DFT results

[PBEsol] hcp Sn (P63/mmc): density = 7.554 g/cm³, mean distance to the nearest neighbour = 3.294 Å, lattice constant a = 3.366 Å, lattice constant c = 5.320 Å, shortest distance from Sn to another atom = 3.294 Å [expt.: Sn (β (white), I41/amd): density 7.31 g/cm³ (293 K)]
[optB88-vdW] delta-TaN (Fm-3m), P = 2.5 GPa: volume = 10.7 Å³ per atom [expt.: TaN (P6/mmm) at ambient pressure: volume 11.28 Å³/atom (diffraction)]
[LDA] Cd2SrN2 (P-3m1) (remark: doubtful: it includes the strain energy of another functional's geometry): energy of formation = -0.24 eV per atom
[HISS] Ga3Co4Cr (P4/mmm), P = 8 GPa: net moment = 0.80 μB per atom [expt.: CoCr0.25Ga0.75 (alloy) at ambient pressure: saturation moment per atom 0.35 μB (0 K, quenched, bulk magnetic measurements)]
[r2SCAN] Pb2SnHf3O9 (Cmmm), on the lattice of Pb2SnTi3O9: mean distance to the nearest neighbour = 2.109 Å, mean distance from the Hf site to its 6 nearest neighbours = 1.968 Å
[MACE-MPA-0 (machine-learned potential)] A15 Mo3Ge (Pm-3n): shear modulus (Hill average) = 94.50 GPa, Young's modulus (Hill average) = 253.7 GPa, elastic constant C11 = 425.5 GPa, elastic constant C12 = 190.1 GPa, elastic constant C44 = 81.56 GPa, Poisson's ratio (Hill average) = 0.343
[r2SCAN+rVV10] SnTe (I4/mmm): volume = 32.8 Å³ per atom [expt.: SnTe (Fm-3m): volume 31.55 Å³/atom (diffraction)]
[PBEsol] Nb8TaZr3 (R3m), (10-10) in-plane biaxial strain of -0.5%: density of states within about 0.4 eV of the Fermi level = 1.412 states/eV per atom, energy relative to the unstrained cell = 0.492 meV/atom, mean in-plane stress, positive in tension = -0.864 GPa